Simulation summary

ErCo4B (space group P6/mmm, hexagonal) was studied in DFT (r2SCAN), where its cell volume per atom equals 12 Å3/atom.

HfNb4Sb4 (space group I4/m) was studied in DFT (r2SCAN), where its Hf 5d contribution to N(EF) in states per eV per Hf atom equals 0.44, its Nb 4d contribution to N(EF) in states per eV per Nb atom equals 0.69, its Sb 5s contribution to N(EF) in states per eV per Sb atom equals 0.014 and its Sb 5p contribution to N(EF) in states per eV per Sb atom equals 0.12.

SrBr2·2H2O (space group C2/c, monoclinic) was studied in DFT (r2SCAN), where its avg. Bader charge (Sr) equals 1.67 e, its avg. Bader charge (O) equals -1.27 e, its avg. Bader charge (H) equals 0.61 e and its avg. Bader charge (Br) equals -0.78 e.

Within r2SCAN+U, FeTiO3 (space group P1, triclinic) is found to have a cell volume per atom of 11 Å3/atom. In experiments on FeTiO3 (R-3), the volume is 10.53 Å³/atom (diffraction).

Within DFT (r2SCAN), V4GaC2As (space group P-6m2, hexagonal) is found to have a n(C 2p) per atom summed over filled states of 3.3, a normalized first moment of the occupied C 2p projected density of states about EF of -4.65 eV, a n(As 4s) per atom summed over filled states of 1.6, a normalized first moment of the occupied As 4s projected density of states about EF of -12.20 eV, a n(As 4p) per atom summed over filled states of 3.6 and a normalized first moment of the occupied As 4p projected density of states about EF of -4.57 eV.

ScNi4Si2 (space group P4_2/mnm, tetragonal) was studied in DFT (r2SCAN), where its interband part of Im ε(ω) at a photon energy of 0.5 eV equals 88, its interband part of Im ε(ω) at a photon energy of 0.75 eV equals 53, its interband part of Im ε(ω) at a photon energy of 1 eV equals 35, its interband part of Im ε(ω) at a photon energy of 1.25 eV equals 30, its interband part of Im ε(ω) at a photon energy of 1.5 eV equals 29 and its interband part of Im ε(ω) at a photon energy of 2 eV equals 17.

Within r2SCAN+rVV10, C3H18N3Na3O9S3 (space group R-3, rhombohedral) is found to have a ΔE(VB1–VB2) of 0.00 eV.

UIr2Si2 (space group I4/mmm) was studied in DFT (r2SCAN), where its rigidity modulus equals 120 GPa, its Young's modulus E equals 296 GPa, its negative ratio of transverse to axial strain equals 0.24, its density equals 13.6 g/cm^3, its bulk modulus B equals 187 GPa and its universal anisotropy factor AU equals 0.13.

Within DFT (r2SCAN), Co2Pt (space group Cm, monoclinic) is found to have a ħω_p of 5.83 eV, a root-mean-square Fermi velocity of 4.54 ×10⁵ m/s, a product of electrical resistivity ρ and carrier mean free path λ of 8.62 ×10⁻¹⁶ Ω m², a minimum unscreened plasma frequency of 5.28 eV, a largest principal value of ωp of 6.54 eV and a ρλ product along the best axis of 6.67 ×10⁻¹⁶ Ω m².

Within r2SCAN+U+rVV10, KCoVCl6 (space group C2, monoclinic) is found to have a n(Cl 3p) per atom summed over filled states of 5.6 and a centre of gravity of the occupied Cl 3p states with respect to the top of the valence band of -2.48 eV.

Rb3K2TlCl6 (space group C2/m, monoclinic) was studied in hybrid DFT (HSE06), where its calculated band gap equals 5.2 eV.

W2MoTe4S2 (space group P3m1) was studied in r2SCAN+rVV10, where its E_f equals -0.3 eV per atom.

scheelite-type NH4TcO4 was studied in r2SCAN+rVV10 shifted to the HSE06 gap, where its long-wavelength index of refraction equals 1.92, its ε∞ equals 3.70, its index of refraction at 589 nm equals 1.98, its long-wavelength Δn equals 0.021, its double refraction for 589 nm light equals 0.022 and its Abbe number equals 22.

Tl4Tb3TmS8 (space group R-3m, rhombohedral) was studied in r2SCAN+rVV10, where its mh* (ab plane) equals 0.60 m_0 and its c-axis hole effective mass equals 0.20 m_0.

Ca2InN (space group R-3m, rhombohedral) was studied in DFT (r2SCAN), where its shortest Ca–N bond length equals 2.39 angstrom and its shortest In–In distance equals 3.52 angstrom.

Within r2SCAN+rVV10, C8H8FNO2 (space group P2_1/c, monoclinic) is found to have an E_f of -0.4 eV per atom.

SrIrAl5 (space group P4/mmm) was studied in DFT (r2SCAN), where its ħω_p equals 4.55 eV, its root-mean-square Fermi velocity equals 7.44 ×10⁵ m/s, its product of electrical resistivity ρ and carrier mean free path λ equals 18.3 ×10⁻¹⁶ Ω m², its minimum unscreened plasma frequency equals 3.52 eV, its largest principal value of ωp equals 4.98 eV and its ρλ product along the best axis equals 15.1 ×10⁻¹⁶ Ω m².

Within DFT (r2SCAN), Cu3Ag4 (space group I4mm) is found to have an E_f of 0.1 eV per atom.

Ce2Re2Si2C (space group C2/m, monoclinic) was studied in DFT (r2SCAN), where its N(EF) with SOC equals 0.81 per eV per atom.

Ba2YTaO6 (space group C2/m, monoclinic) was studied in DFT (r2SCAN), where its hole effective mass at 3 degrees from the crystallographic c direction equals 2.4 m_0, its hole mass along the b-axis equals 2.5 m_0 and its hole effective mass at 3° from the normal to the bc plane equals 3.1 m_0.

Y3NiSn7 (space group Amm2) was studied in DFT (r2SCAN), where its maximum ρλ over the transport axes equals 37.3 ×10⁻¹⁶ Ω m².

Ba4Ag3Ga (space group Pmm2, orthorhombic) was studied in DFT (r2SCAN), where its real part of the dielectric function at 633 nm equals -5.5 and its imaginary relative permittivity (2nk) at 633 nm equals 8.6.

Within DFT (r2SCAN), La2ZnHfO6 (space group R-3) is found to have an effective mass of electrons of 3.70 m_0.

VMn4Ga (space group C2/m, monoclinic) was studied in DFT (r2SCAN), where its shortest Mn–Mn distance equals 2.60 angstrom, its shortest V–Mn bond length equals 2.63 angstrom and its shortest Mn–Ga bond length equals 2.67 angstrom.